Calculations on TaNbN (Cm) (+3% equibiaxial strain in (001)) with PET-OMAD-S (machine-learned potential) yield an average volume per atom of 13.6 Å3/atom. Calculations on Zr2I3Br3 (Pm) with PBE+D3(BJ) yield a lattice constant a of 6.831 Å, a lattice parameter b of 6.316 Å, a length of lattice vector c of 7.085 Å, a theoretical density of 4.934 g/cm³, an average nearest-neighbour interatomic distance of 2.774 Å and an angle β between the conventional lattice vectors a and c of 117.9 °. With r²SCAN, we obtain for Co3NiGe4 (R3) (remark: doubtful: the k-mesh, or the interpolation on it, may be too coarse) a DOS within ~0.2 eV of E_F of 0.416 states/eV per atom. Calculations on a sheet of In4Se3S (+0.8% biaxial strain in its plane) with HSE06@PBE yield a calculated smallest valence-to-conduction band gap at the same k-point of 2.197 eV. With PET-OMAD-S+D3(BJ) (machine-learned potential), we obtain for HfSn3S8 (P2/m) (-0.5% equibiaxial strain in (001)) an average volume per atom of 20.9 Å3/atom. With r²SCAN, we obtain for Li3Sn2Bi2 (C2/m) a DOS within ~0.2 eV of E_F of 0.358 states/eV per atom. With optB88-vdW, we obtain for AlB2N3 (Fmm2) a formation energy of -1.39 eV/atom. With HSE, we obtain for Pb4SnS5 (I4/mmm) (at 4 GPa) a calculated band gap E_g of 0.24 eV. Experimentally, Pb0.8Sn0.2S (alloy, Pnma) at ambient pressure has a band gap of 1.22 eV (295 K, diffuse reflectance).